When neutral antisite Ag on the Cs sublattice in AgCl₆Cs₂In double perovskite [Fm3̄m] (30-atom cell) is calculated with HSE06@PBE, the theoretical widest gap in the density of states around E_F is 2.320 eV and the theoretical energy gap between occupied and unoccupied states is 2.320 eV. When GeBiSb3Se7 [P3m1] is calculated with HSE06 (remark: doubtful: the step to a band edge, which was taken from another method's bands, may not hold here), the theoretical widest gap in the density of states around E_F is 0.498 eV and the theoretical energy gap between occupied and unoccupied states is 0.498 eV. When a neutral Ba-site vacancy in BaF₃Li [Pm3̄m] (40-atom cell) is calculated with HSE06+D3(BJ)-ATM, the theoretical widest gap in the density of states around E_F is 8.981 eV, the theoretical energy gap between occupied and unoccupied states is 0.000 eV, the total magnetization of the cell is 2 μ_B and the maximum spin magnetic moment on a single atom is 0.091 μ_B. When undoped BaF3Li (Pm-3m) is measured, the optical gap is 10.08 eV (single crystal, VUV absorption edge). We ran HSE06 on Se-site P (next to 3 Cd and 1 Mn) in CdMnSe₂ [Cm] (1 in 16) and found that its theoretical widest gap in the density of states around E_F is 1.302 eV, its theoretical energy gap between occupied and unoccupied states is 0.449 eV, its total magnetization of the cell is 1 μ_B and its maximum spin magnetic moment on a single atom is 4.395 μ_B. We ran PBE on LiAlO2 [P41212] and found that its theoretical widest gap in the density of states around E_F is 4.662 eV and its theoretical energy gap between occupied and unoccupied states is 4.662 eV. We ran HSE06 on Cl substituting for O (next to 1 V) in TiV2MoO10 [P4mm] (10% Cl) and found that its theoretical widest gap in the density of states around E_F is 1.607 eV, its theoretical energy gap between occupied and unoccupied states is 1.177 eV, its total magnetization of the cell is 0.999 μ_B and its maximum spin magnetic moment on a single atom is 0.764 μ_B. When Sn4SSe7 [P3m1] is calculated with PBE0@PBE, the theoretical widest gap in the density of states around E_F is 1.683 eV and the theoretical energy gap between occupied and unoccupied states is 1.683 eV. When neutral antisite Ti on the Sr sublattice in tetragonal O₃SrTi [I4/mcm] (40-atom cell) is calculated with r2SCAN (remark: doubtful: the moment doesn't fit the electron count, so bands are partly filled on this k-mesh), the theoretical widest gap in the density of states around E_F is 2.278 eV and the theoretical energy gap between occupied and unoccupied states is 0.000 eV. When undoped O3SrTi (I4/mcm) is measured, the band gap is 3.2 eV (single crystal, 4.2 K, spectroscopic ellipsometry). We ran HSE06@PBE on neutral antisite Ga on the Al sublattice in AlGa₂Sb₃ [Cm] (30-atom cell) and found that its theoretical widest gap in the density of states around E_F is 1.099 eV and its theoretical energy gap between occupied and unoccupied states is 1.099 eV. When Pb substituting for Sc in a sheet of ScSbTe3 (1 in 4) is calculated with PBE, the theoretical widest gap in the density of states around E_F is 0.531 eV and the theoretical energy gap between occupied and unoccupied states is 0.000 eV. We ran HSE06@PBE on neutral antisite Zn on the S sublattice in SSeZn₂ [P4̄m2] (32-atom cell) and found that its theoretical widest gap in the density of states around E_F is 1.547 eV, its theoretical energy gap between occupied and unoccupied states is 0.632 eV and its maximum spin magnetic moment on a single atom is 0.234 μ_B. When a neutral Al-site vacancy in α-AlF₃ [R3̄c] (32-atom cell) is calculated with HSE06@PBE, the theoretical widest gap in the density of states around E_F is 8.623 eV, the theoretical energy gap between occupied and unoccupied states is 0.702 eV, the total magnetization of the cell is 3 μ_B and the maximum spin magnetic moment on a single atom is 0.335 μ_B. In experiments on undoped AlF3 (R-3c), the band gap is 11.0 eV (approximate value).